Simulation summary

Compound & Symmetry & System & expt. & Theory & Remark & Cell volume per atom [A^3/atom] \\
\hline
Sr2BN2H & R-3m & - & - & r²SCAN & - & 18.7 \\
LuSc2InGaN5 & Imm2 & - & - & GGA-PBEsol & - & 11.5 \\
platinum silicide Pt3Si & Pm-3m & - & - & HISS & - & 14.3 \\
strontium magnesium arsenide SrMg2As2 & P-3m1 & - & - & SOGGA & - & 24.4 \\
intermetallic WMoPt2Al4 & Pmmm & - & - & AM05 & - & 14.7 \\
nickel silicide NiSi2 & Fm-3m & +2% uniaxial strain along [110] & unstrained NiSi2 (Fm-3m): volume = 13.17 Å³/atom (diffraction) & BEEF-vdW & - & 13.5 \\
magnesium titanium fluoride MgTiF6 & R-3 & - & - & r²SCAN & doubtful: two programs disagree under PBEsol & 13.2 \\
intermetallic HfTiNbAu & P4mm & - & - & HSE & - & 18.3 \\
ordered Mg0.5Zn0.5S & Pna21 & +0.5% biaxial strain in the (001) plane & - & r2SCAN+D4 & - & 21.0 \\
tin telluride Sn2Te5 & C2/m & - & - & r2SCANh & - & 36.9 \\
CuAl2Se3Br & Cm & - & - & LDA & - & 23.3 \\
GaAl4P5 & I-4 & -1.6% biaxial strain in the (001) plane & - & BEEF-vdW & - & 20.5 \\
ZrSiO4 & I41/amd & +4.5% biaxial strain in the (110) plane & unstrained ZrSiO4 (I41/amd): volume = 10.93 Å³/atom (diffraction) & rigid-ion Morse (force field) & - & 11.4 \\
intermetallic NiCu4 & I4/m & - & - & HSE03 & - & 11.6 \\
potassium platinum phosphide K2PtP2 & Cmcm & - & - & HSE & - & 27.0 \\
intermetallic TiPd2 & Immm & - & - & r²SCAN & - & 15.2 \\
In2Ga2PAs3 & P3m1 & - & - & PET-OMat-S (machine-learned potential) & - & 26.0 \\
intermetallic HfZr2Au & P4/mmm & - & - & BEEF-vdW & - & 21.6 \\
intermetallic FePd & I41/amd & -0.5% biaxial strain in the (001) plane & - & MEAM (force field) & - & 13.5 \\
barium strontium cadmium sulfide Ba2SrCdS4 & P2/m & - & - & AM05 & - & 27.7 \\
intermetallic CoPt5Ni2 & I4/mmm & - & - & r²SCAN & - & 13.9 \\
gold copper gallium oxide AuCuGa2O4 & P-6m2 & at 4 GPa & - & LDA+U & - & 10.9 \\
BaZnIn3 & I4mm & - & - & GGA-PBEsol & - & 26.5 \\
barium silver arsenide Ba4AgAs & P2/m & - & - & vdW-DF2 & - & 50.3 \\
intermetallic V5FeRu2 & Cmmm & - & - & GGA-PBEsol & - & 12.6 \\
intermetallic CoFe8 & I4/mmm & - & - & GGA-PBEsol & - & 9.9 \\
Si3C & R3m & at 5 GPa & - & Tersoff (force field) & - & 14.0 \\
intermetallic NiAgBi4 & P4/mmm & - & - & HSE & - & 26.5 \\
barium tin fluoride BaSnF6 & Fm-3m & - & - & PET-MAD-S 1.6 (machine-learned potential) & - & 24.0 \\
yttrium scandium indium nitride YScInN3 & P3m1 & - & - & r²SCAN & - & 12.9 \\
TlSbTeO6 & P312 & - & - & r²SCAN & - & 16.7 \\
KLiRbIrH6 & F-43m & - & - & r2SCAN+SOC & - & 14.2 \\